First-principles data

| Compound | Space group | experiment | Method | Remark | Result |
|---|---|---|---|---|---|
| CuK$_{2}$PCl$_{6}$ | #225 | - | SevenNet-l3i5 (machine-learned potential) | without LO-TO splitting | highest zone-center phonon 274 cm-1 |
| rock-salt LaP | Fm-3m | volume = 27.18 Å³/atom (diffraction) | DFT (PBEsol) | - | volume 26.9 Å³/atom |